Computed values

AgInSe2 (R-3m), -0.75% biaxial strain in the (11-20) plane | DFT-r2SCAN | volume 22 Å³/atom; vs observed: unstrained AgInSe2 (I-42d): volume = 27.00 Å³/atom (diffraction)
rhombohedral In₆Si₅ (R3̄c) | PET-MAD-S 1.6 (machine-learned potential) | volume 24 Å³/atom
triclinic BeCu₂GeTeSe₃ (P1) | PET-OMat-S (machine-learned potential) | volume 22 Å³/atom
BaZnGa2Mg (I-4m2) | DFT (LDA) | volume 22 Å³/atom
AlPO4 (Cmcm) | DFT-PBEsol | volume 10 Å³/atom; vs observed: AlPO4 (P3221): volume = 12.88 Å³/atom (298 K, diffraction)
monoclinic ZrTaSi₂O₇ (C2) | DFT-r2SCAN (remark: doubtful: the cells may be in different spin or electronic states, so their differences needn't come from the stated change) | volume 12 Å³/atom
tetragonal W₃Mo₃Rh₂ (P4̄m2) | DFT-r2SCAN | volume 15 Å³/atom
trigonal SrMgAu₂Sn₂ (P3̄m1) | optPBE-vdW | volume 25 Å³/atom
monoclinic Ba₃Sr₅Si₁₆ (Pm) | DFT-PBEsol | volume 26 Å³/atom
orthorhombic CdV₂O₆ (cadmium metavanadate) (Amm2) | SOGGA | volume 17 Å³/atom; vs observed: CdV2O6 (C2/m): volume = 12.01 Å³/atom (diffraction)
tetragonal MgTiAgIn (P4mm) | DFT-PBEsol | volume 19 Å³/atom
tetragonal CuSO₄ (copper sulfate) (I4̄) | DFT-HSE06 | volume 14 Å³/atom; vs observed: CuSO4 (Pnma): volume = 11.36 Å³/atom (diffraction)
AlGa3N4 (Pmm2) | DFT-HSE06 | volume 11 Å³/atom
cubic ScCu₄Cd (F4̄3m), (110) plane strained biaxially by +2.4% | r2SCAN+SOC | volume 15 Å³/atom
Ta2NbVN4 (P4mm) | DFT-r2SCAN (remark: not the ground state; doubtful) | volume 10 Å³/atom
tetragonal LiH₂N (P4̄2₁m) | DFT (LDA) | volume 7 Å³/atom; vs observed: LiH2N (I-4): volume = 8.13 Å³/atom (diffraction)